DFT results

Crystal  Space group  Case  experiment  Method  Remark  Volume [A^3/atom]
C49 HfSi2  -  at 4 GPa  HfSi2 (Cmcm) at ambient pressure: volume 16.23 Å³/atom (diffraction)  PBEsol  -  15.4
D03-ordered Fe3Al  -  under biaxial strain of -1% in the (001) plane  -  SCAN  -  12.1
MgZnSi2P4  I-4  -  -  r²SCAN  -  19.9
Sr2CN2F2  P-3m1, trigonal  -  -  HSE06  -  16.9
SbAl3P4  P3m1, trigonal  -  -  WC  -  22.6
GaAlInBP4  Pm, monoclinic  -  -  LDA  -  18.7
ordered Sc0.5Ga0.5N  R3m, rhombohedral  -  -  MACE-MPA-0 (machine-learned potential)  -  13.2
GaB3Sb2As2  Cm  +1% uniaxial strain along [010]  -  PBEsol  -  17.8
Ag3PdNi intermetallic  P2/m, monoclinic  at 4 GPa  -  MACE-MPA-0 (machine-learned potential)  -  15.6
YNi2GeAs  Fmm2  -  -  LDA  -  15.0
K2AgLiTeSe  I212121, orthorhombic  -  -  LDA  -  25.7
In4PBiSb2  Amm2, orthorhombic  -  -  TM  -  32.8
orthorhombic MoO3  -  -  volume 12.68 Å³/atom (293 K, diffraction)  HSE06  -  13.0
thallium scandium sulfide TlScS2  P63/mmc, hexagonal  -  -  PBEsol  -  22.1
lithium rhenium bromide Li2ReBr6  R-3, rhombohedral  -  -  BEEF-vdW  not the ground state  28.1
Al6P5As  C222, orthorhombic  at 1 GPa  -  PBEsol  -  20.6